Q: What does r2SCAN meta-GGA give for CdCoOS [P4/nmm]?
A: The reflectance at 589 nm is 26.71 %, the refractive index at 589 nm is 2.375, the extinction coefficient at 589 nm is 1.254, the refractive index at 193 nm is 1.554 and the extinction coefficient at 193 nm is 1.292.

Q: What does r2SCAN meta-GGA give for ditantalum boride (Ta2B) [I4/mcm]?
A: The reflectance at 589 nm is 49.60 % and the refractive index at 193 nm is 2.296.

Task: estimate the r²SCAN-L result for HfRhIn5 [P4/mmm] (under 2 GPa pressure).
Answer: reflectance at 589 nm 54.77 %, refractive index at 589 nm 3.267, extinction coefficient at 589 nm 3.269, refractive index at 193 nm 0.784 and extinction coefficient at 193 nm 2.404

Task: estimate the DFT (PBEsol) result for ErRhIn5 [P4/mmm].
Answer: reflectance at 589 nm 61.77 %, refractive index at 589 nm 3.122, extinction coefficient at 589 nm 3.959, refractive index at 193 nm 1.073 and extinction coefficient at 193 nm 2.164

Task: estimate the r2SCAN meta-GGA result for Heusler MnCo2Ge ((001)-plane biaxial strain: -0.8%).
Answer: reflectance at 589 nm 41.23 %, refractive index at 589 nm 4.074, extinction coefficient at 589 nm 1.409, refractive index at 193 nm 1.844 and extinction coefficient at 193 nm 1.795

Q: What does r2SCAN meta-GGA give for Ti4B3C [Pm-3m] (cell parameters taken from Hf4B3C)?
A: The reflectance at 589 nm is 42.38 %, the refractive index at 589 nm is 2.749, the extinction coefficient at 589 nm is 2.243, the refractive index at 193 nm is 1.274 and the extinction coefficient at 193 nm is 2.309.

Q: What does DFT (PBEsol) give for YFeGa [P4/nmm] ((110)-plane biaxial strain: -1%)?
A: The reflectance at 589 nm is 50.48 %, the refractive index at 589 nm is 2.567, the extinction coefficient at 589 nm is 2.830, the refractive index at 193 nm is 1.498 and the extinction coefficient at 193 nm is 1.821.

Q: What does r2SCAN meta-GGA give for SbAlPAs [Cm]?
A: The reflectance at 589 nm is 47.66 %, the refractive index at 589 nm is 4.271, the extinction coefficient at 589 nm is 2.203, the refractive index at 193 nm is 1.174 and the extinction coefficient at 193 nm is 2.416.

Q: What does DFT (PBEsol) give for Ti3Pd2PtGe2Si [Amm2]?
A: The reflectance at 589 nm is 47.30 %, the refractive index at 589 nm is 3.727, the extinction coefficient at 589 nm is 2.438, the refractive index at 193 nm is 1.639 and the extinction coefficient at 193 nm is 2.132.

Task: estimate the r2SCAN meta-GGA result for HfTiP [P-62m] (-0.5% [11-20] uniaxial strain).
Answer: reflectance at 589 nm 61.64 %, refractive index at 589 nm 3.085, extinction coefficient at 589 nm 3.934, refractive index at 193 nm 2.316 and extinction coefficient at 193 nm 2.010

Task: estimate the DFT-LDA result for TiTa2S2Se4 [P3m1].
Answer: reflectance at 589 nm 28.61 %, refractive index at 589 nm 3.177, extinction coefficient at 589 nm 0.594, refractive index at 193 nm 1.755 and extinction coefficient at 193 nm 2.052

Q: What does DFT (PBEsol) give for TiCo5Pt4 [P4/mmm] (on the lattice of TiCo5Al4)?
A: The reflectance at 589 nm is 63.09 %, the refractive index at 589 nm is 2.982, the extinction coefficient at 589 nm is 4.057, the refractive index at 193 nm is 1.277 and the extinction coefficient at 193 nm is 2.068.

Q: What does r²SCAN+D3(BJ) give for Al2NP [R3m] ((10-10)-plane biaxial strain: -0.8%)?
A: The reflectance at 589 nm is 22.94 %, the refractive index at 589 nm is 2.836, the extinction coefficient at 589 nm is 0.084, the refractive index at 193 nm is 2.579 and the extinction coefficient at 193 nm is 2.412.

Q: What does r2SCAN meta-GGA give for Mg4IrPtAl2 [P-6m2] (under 4 GPa pressure)?
A: The reflectance at 589 nm is 43.28 %, the refractive index at 589 nm is 2.850, the extinction coefficient at 589 nm is 2.297, the refractive index at 193 nm is 1.320 and the extinction coefficient at 193 nm is 1.728.

Q: What does PBEsol+D3(BJ) give for AgAuS2 [C2/m]?
A: The reflectance at 589 nm is 55.21 %, the refractive index at 589 nm is 2.276, the extinction coefficient at 589 nm is 3.097, the refractive index at 193 nm is 1.481 and the extinction coefficient at 193 nm is 2.079.

In experiments on unstrained Ge3N4 (Fd-3m), the refractive index is 2.4 (Brillouin scattering combined with laser ultrasonics).
Task: estimate the HSE06+BSE result for gamma-germanium(IV) nitride [Fd-3m] (under biaxial strain of -2.4% in the (110) plane, other dimensions fixed).
Answer: reflectance at 589 nm 18.42 % and refractive index at 589 nm 2.504